Calculated properties

r2SCAN predicts that Na2LiTaS4 [P-42m, #111] (remark: without LO-TO splitting) has a highest phonon wavenumber at q = 0 (without LO–TO splitting) of 444 cm⁻¹.
r2SCAN predicts that VSb2 [I4/mcm] (remark: without LO-TO splitting) has a highest phonon wavenumber at q = 0 (without LO–TO splitting) of 237 cm⁻¹.
PET-OMAD-S (machine-learned potential) gives L10 AuCu [P4/mmm, #123] (-2% axial strain in the [100] direction) (remark: without LO-TO splitting) a highest phonon wavenumber at q = 0 (without LO–TO splitting) of 198 cm⁻¹.
r2SCAN predicts that Hf2N2Se [P-3m1, #164] (remark: without LO-TO splitting) has a highest phonon wavenumber at q = 0 (without LO–TO splitting) of 599 cm⁻¹.
r2SCAN gives rutile GeO2 [P42/mnm] (-2% uniaxial strain along [110]) (remark: without LO-TO splitting) a highest phonon wavenumber at q = 0 (without LO–TO splitting) of 881 cm⁻¹. Measurements on unstrained GeO2 (rutile, P42/mnm) find a highest zone-centre phonon of 870 cm⁻¹ (B2g Raman).
r2SCAN predicts that ferroelectric LiNbO3 (+0.5% equibiaxial strain in (11-20)) (remark: without LO-TO splitting) has a highest phonon wavenumber at q = 0 (without LO–TO splitting) of 886 cm⁻¹. In the lab, unstrained LiNbO3 (R-3) shows a highest zone-centre phonon of 738 cm⁻¹ (powder, Raman scattering).
rVV10 gives ordered NbS0.75Se1.25 [P3m1, #156] (-1.2% axial strain in the [1-100] direction) (remark: without LO-TO splitting) a highest phonon wavenumber at q = 0 (without LO–TO splitting) of 350 cm⁻¹.
PET-OMat-S (machine-learned potential) predicts that CoCu7 [Fm-3m] (remark: not the ground state; without LO-TO splitting) has a highest phonon wavenumber at q = 0 (without LO–TO splitting) of 260 cm⁻¹.
r2SCAN gives In4AlGaP4Sb2 [P1, #1] (remark: without LO-TO splitting) a highest phonon wavenumber at q = 0 (without LO–TO splitting) of 412 cm⁻¹.
PBEsol predicts that NiSi2P3 [Imm2] (+1% uniaxial strain along [100]) (remark: without LO-TO splitting) has a highest phonon wavenumber at q = 0 (without LO–TO splitting) of 505 cm⁻¹.
SevenNet-0 (machine-learned potential) predicts that NaGaSSe [I2_12_12_1, #24] (remark: without LO-TO splitting) has a highest phonon wavenumber at q = 0 (without LO–TO splitting) of 316 cm⁻¹.
PBEsol gives Ga4PAsSb2 [R3m, #160] (P = 4.5 GPa) (remark: without LO-TO splitting) a highest phonon wavenumber at q = 0 (without LO–TO splitting) of 369 cm⁻¹.
HSE06 gives HfCrN [P4/nmm, #129] (remark: without LO-TO splitting) a highest phonon wavenumber at q = 0 (without LO–TO splitting) of 575 cm⁻¹.
r2SCAN predicts that ordered Cd0.5Mg0.5S [Pmn2_1, #31] (-1.2% axial strain in the [001] direction) (remark: without LO-TO splitting) has a highest phonon wavenumber at q = 0 (without LO–TO splitting) of 352 cm⁻¹.
r2SCAN predicts that Rb2LiScF6 [Fm-3m, #225] (lattice fixed to that of Rb2LiGaF6) (remark: without LO-TO splitting) has a highest phonon wavenumber at q = 0 (without LO–TO splitting) of 519 cm⁻¹.
PBEsol predicts that TiCoSi [P4/nmm, #129] (P = 15 GPa) (remark: without LO-TO splitting) has a highest phonon wavenumber at q = 0 (without LO–TO splitting) of 477 cm⁻¹.
PBEsol predicts that zinc-blende BeS [F-43m] (-1% uniaxial strain along [001]) (remark: without LO-TO splitting) has a highest phonon wavenumber at q = 0 (without LO–TO splitting) of 582 cm⁻¹.
EAM (force field) predicts that ε-Fe (biaxially strained by +1.5% in the (11-20) plane, cell otherwise fixed) (remark: without LO-TO splitting) has a highest phonon wavenumber at q = 0 (without LO–TO splitting) of 172 cm⁻¹.
PET-OMat-S (machine-learned potential) gives SrMgCo2Si2 [P-3m1, #164] (remark: without LO-TO splitting) a highest phonon wavenumber at q = 0 (without LO–TO splitting) of 376 cm⁻¹.
PBEsol predicts that SrYAgTe3 [Cmcm, #63] (remark: without LO-TO splitting) has a highest phonon wavenumber at q = 0 (without LO–TO splitting) of 168 cm⁻¹.
PBEsol gives NbCo4Al [F-43m, #216] (-0.75% axial strain in the [001] direction) (remark: without LO-TO splitting) a highest phonon wavenumber at q = 0 (without LO–TO splitting) of 410 cm⁻¹.
r2SCAN predicts that YCuOS [R-3m, #166] (remark: without LO-TO splitting) has a highest phonon wavenumber at q = 0 (without LO–TO splitting) of 470 cm⁻¹.
PET-OMat-S (machine-learned potential) gives NbV5 [Cmmm, #65] (remark: without LO-TO splitting) a highest phonon wavenumber at q = 0 (without LO–TO splitting) of 264 cm⁻¹.
PET-OMat-S (machine-learned potential) predicts that LaAuSn [P6_3mc, #186] (-1% equibiaxial strain in (0001)) (remark: without LO-TO splitting) has a highest phonon wavenumber at q = 0 (without LO–TO splitting) of 152 cm⁻¹.